First-principles data

Task: estimate the DFT-PBEsol result for AlCoPt(100) [No. 107] (film thickness 4.1 Å).
Answer: net moment 0.6 μB per atom

Task: estimate the DFT-PBEsol result for C54 TiGe₂(100) [No. 70] (film thickness 5.0 Å).
Answer: mean distance to the nearest neighbour 2.505 Å, distance between the film's outermost nuclei 3.425 Å and shortest distance between two atoms 2.460 Å

Task: estimate the DFT-PBE result for α-quartz SiO₂(0001) (film thickness 5.5 Å).
Answer: ionization potential 8.3 eV
As measured, SiO2 (amorphous) has an ionisation energy of 9.4 eV.

Task: estimate the DFT-PBE result for the (10-10) surface of NbTa2O6 [P-3m1] (9.4 Å film).
Answer: work function 4.2 eV

Task: estimate the DFT-PBE result for AlGaInP₃(010) [No. 8] (film thickness 7.9 Å) (remark: doubtful: it includes the strain energy of another functional's geometry).
Answer: surface energy 0.7 J/m²

Q: What does DFT-PBE give for a N-on-O substitution (N_O) in LaOH [No. 129] (1/8 substitution) (remark: doubtful)?
A: The calculated widest gap near the Fermi level is 1.892 eV.

Task: estimate the r2SCAN+rVV10 result for ZnMgSe₂(101̄0) [No. 166] (film thickness 6.6 Å) (remark: doubtful: it includes the strain energy of another functional's geometry).
Answer: surface energy 0.7 J/m²

Q: What does PET-OMat-S (machine-learned potential) give for Sn₂SeS [No. 12]?
A: The volume is 26 Å³ per atom.

Q: What does DFT-PBEsol give for Mo₂Ta₂C₃ [No. 8]?
A: The volume is 12 Å³ per atom.

Task: estimate the DFT-PBEsol result for ZnCd₄Te₅ [No. 1].
Answer: volume 33 Å³ per atom

Task: estimate the DFT-r2SCAN result for a (110)-oriented surface of sinoite (Si₂N₂O) (film thickness 9.4 Å) (remark: doubtful: it includes the strain energy of another functional's geometry).
Answer: surface energy 2.0 J/m²

Q: What does DFT-PBEsol give for WTiSi2 [Pmm2]?
A: The density of states within about 0.4 eV of the Fermi level is 0.433 states/eV per atom.

Task: estimate the PET-OMat-S (machine-learned potential) result for a neutral In vacancy defect (Vac_In) in InGaSb₂ [No. 156] (36-atom simulation cell, with respect to the elemental phases).
Answer: defect formation energy 1.8 eV

Q: What does DFT-PBEsol give for C14 HfAl2 [P63/mmc]?
A: The density of states within about 0.4 eV of the Fermi level is 0.353 states/eV per atom.

Task: estimate the DFT-PBE result for Al₂NP(112̄0) [No. 160] (film thickness 8.6 Å).
Answer: calculated smallest direct gap 0.967 eV

Task: estimate the TPSS result for Sn₂S₃Se [No. 12] (remark: doubtful: it includes the strain energy of another functional's geometry).
Answer: energy of formation -0.4 eV per atom

Task: estimate the HSE06@PBE result for a freestanding sheet of NbSe₂Br₂.
Answer: calculated widest gap near the Fermi level 1.723 eV and calculated gap between filled and empty levels 1.723 eV

Task: estimate the DFT-PBEsol result for NbTaB₂(010) [No. 38] (film thickness 4.9 Å).
Answer: surface energy 4.3 J/m²

Task: estimate the MACE-MPA-0 (machine-learned potential) result for TiSiO₄(100) [No. 65] (film thickness 9.5 Å).
Answer: surface energy 0.7 J/m²

Task: estimate the PET-MAD-S 1.6 (machine-learned potential) result for HfZr3TiN5 [Imm2].
Answer: volume 12 Å³ per atom

Q: What does DFT-PBE give for the (100) surface of FeCoNi [Imm2] (5.0 Å film)?
A: The density of states within about 0.2 eV of the Fermi level is 1.237 states/eV per atom, the spin polarisation near the Fermi level is -72.22 % and the largest spin moment on one atom is 2.947 μB.

Task: estimate the DFT (LDA) result for V substituting for Mo (site 2 of 2) in WMo2S6 [Cm] (1 in 6) (remark: doubtful: it includes the strain energy of another functional's geometry).
Answer: substitution energy -0.1 eV

Task: estimate the DFT-r2SCAN result for a freestanding sheet of MoSeS [No. 12] (number of layers: 1).
Answer: electron affinity 4.0 eV

Task: estimate the MACE-MPA-0 (machine-learned potential) result for Sn₄PbSe₅ [No. 139] (remark: without LO-TO splitting).
Answer: top optical phonon 153 cm⁻¹

Q: What does HSE06@PBE give for KCsCl₂ [No. 123]?
A: The calculated band gap is 6.3 eV.

Task: estimate the DFT-PBE result for AlGaN₂ [No. 156].
Answer: lattice constant a 3.173 Å and lattice constant c 10.28 Å

Task: estimate the PBE+D3(BJ) result for a freestanding sheet of PtSnSe₄ [No. 10] (2L).
Answer: electron affinity 4.6 eV

Task: estimate the HSE06@PBE result for GeS₂ [No. 137].
Answer: calculated band gap 2.1 eV
When GeS2 (amorphous, glass) is measured, the optical gap is 3.2 eV (approximate).

Task: estimate the DFT-PBE result for Ir₂TaZrSi₂ [No. 31].
Answer: density of states within about 0.4 eV of the Fermi level 0.484 states/eV per atom

Q: What does PET-OMAD-S (machine-learned potential) give for TaTiGe₂Si₂(100) [No. 5] (film thickness 4.3 Å)?
A: The surface energy is 1.5 J/m².

Q: What does MACE-MPA-0+D3(BJ) (machine-learned potential) give for zinc-blende CdS [No. 216]?
A: The volume is 25 Å³ per atom.
Experimentally, it has a volume of 24.81 Å³/atom (diffraction).

Q: What does PBE+D3(BJ) give for a neutral S interstitial in Mo2SSe3 [P-3m1] (36-atom cell)?
A: The largest shift of a host atom is 1.476 Å.